Task: estimate the PET-MAD-S 1.6+D3(BJ) (machine-learned potential) result for hexagonal AgLa3GeS7 (P63).
Answer: V/N 22.7 Å3/atom

Q: What does SevenNet-l3i5+D3(BJ) (machine-learned potential) give for monoclinic W4SSe7 (Cm)?
A: The V/N is 19.4 Å3/atom.

Experiment gives LuS (Fm-3m) a volume of 19.21 Å³/atom (diffraction).
Q: What does PET-OMAD-S (machine-learned potential) give for rock-salt lutetium monosulfide (Fm-3m)?
A: The V/N is 18.8 Å3/atom.

Q: What does DFT-PBE give for rhombohedral iron palladium (R-3m)?
A: The V/N is 14.0 Å3/atom.

Q: What does DFT-PBEsol give for cubic ZnSrBaTeO6 (F-43m)?
A: The V/N is 12.9 Å3/atom.

Q: What does MACE-MPA-0+D3(BJ) (machine-learned potential) give for Be3ZnSTeSe2 (Cm)?
A: The V/N is 18.9 Å3/atom.

In experiments on MgF2 (P42/mnm), the volume is 10.87 Å³/atom (diffraction).
Task: estimate the PET-OMAD-S (machine-learned potential) result for fluorite-type magnesium difluoride.
Answer: V/N 10.0 Å3/atom

Q: What does r2SCAN+D3(BJ) give for Li2SnF6 (P-31m)?
A: The V/N is 10.5 Å3/atom.

Task: estimate the MACE-MPA-0 (machine-learned potential) result for tetragonal NbTiHfN3 (I4mm).
Answer: V/N 10.9 Å3/atom

In experiments on TiN (Fm-3m), the volume is 9.49 Å³/atom (diffraction).
Q: What does MACE-MPA-0 (machine-learned potential) give for titanium mononitride?
A: The V/N is 9.5 Å3/atom.

Task: estimate the DFT-PBEsol result for CuZnSe2 (R3m).
Answer: V/N 21.0 Å3/atom

Q: What does DFT-PBE give for Eu3LuHg2Cd2 (P-4m2)?
A: The V/N is 28.3 Å3/atom.

Experimentally, LuTaO4 (P2/c) has a volume of 11.92 Å³/atom (diffraction).
Q: What does DFT-PBEsol give for M'-lutetium orthotantalate?
A: The V/N is 11.8 Å3/atom.

Task: estimate the revPBE result for trigonal Zn2SrAsSb (P3m1).
Answer: V/N 26.5 Å3/atom

When ZnGeAs2 (I-42d) is measured, the volume is 22.40 Å³/atom (diffraction).
Task: estimate the PET-OMat-S (machine-learned potential) result for chalcopyrite zinc germanium diarsenide (I-42d).
Answer: V/N 23.6 Å3/atom

Task: estimate the rev-vdW-DF2 result for rhombohedral SnGeSeTe (R3m).
Answer: V/N 28.9 Å3/atom

Task: estimate the DFT-PBE result for Na4BrCl3 (Pm-3m).
Answer: V/N 24.1 Å3/atom

Task: estimate the MACE-MPA-0 (machine-learned potential) result for orthorhombic Ag3CuO2 (Ibam).
Answer: V/N 15.0 Å3/atom

Measurements on Zr2Si (I4/mcm) find a volume of 19.39 Å³/atom (diffraction).
Task: estimate the DFT-PBEsol result for tetragonal dizirconium silicide (I4/mcm).
Answer: V/N 18.8 Å3/atom

Task: estimate the DFT-r2SCAN result for InScAl2O6 (P21/c).
Answer: V/N 10.9 Å3/atom

Q: What does DFT-PBE give for monoclinic BiScLi2S4 (C2/m)?
A: The V/N is 20.0 Å3/atom.

Q: What does SevenNet-0 (machine-learned potential) give for Na2TaNbO6 (R3)?
A: The V/N is 12.4 Å3/atom.

Task: estimate the DFT-PBEsol result for trigonal AlGa2In3As3N3 (P3m1).
Answer: V/N 18.8 Å3/atom

Task: estimate the DFT-PBEsol result for monoclinic SnCdPbTe3 (Cm).
Answer: V/N 30.5 Å3/atom

Task: estimate the DFT-PBEsol result for rhombohedral Ti2CN (R-3m).
Answer: V/N 9.6 Å3/atom

Task: estimate the DFT-PBEsol result for tetragonal MnYSi (P4/nmm).
Answer: V/N 17.7 Å3/atom

As measured, Bi2SrO6 (P-31m) has a volume of 15.77 Å³/atom (diffraction).
Q: What does DFT-PBEsol give for trigonal Bi2SrO6 (P-31m)?
A: The V/N is 16.0 Å3/atom.

When TiSe (P63/mmc) is measured, the volume is 17.06 Å³/atom (diffraction).
Task: estimate the SevenNet-l3i5 (machine-learned potential) result for hexagonal titanium(II) selenide (P63/mmc).
Answer: V/N 17.3 Å3/atom

Q: What does DFT-PBEsol give for orthorhombic BPC2 (P2221)?
A: The V/N is 8.2 Å3/atom.

Task: estimate the PET-OMAD-S (machine-learned potential) result for triclinic AlGa5P6 (P1).
Answer: V/N 20.2 Å3/atom

Measurements on GaTi3 (P63/mmc) find a volume of 16.54 Å³/atom (diffraction).
Task: estimate the DFT-r2SCAN result for D019 GaTi3 (P63/mmc).
Answer: V/N 16.2 Å3/atom

Q: What does MACE-MPA-0 (machine-learned potential) give for monoclinic Al3GaTi2Zr2 (P2/m)?
A: The V/N is 17.6 Å3/atom.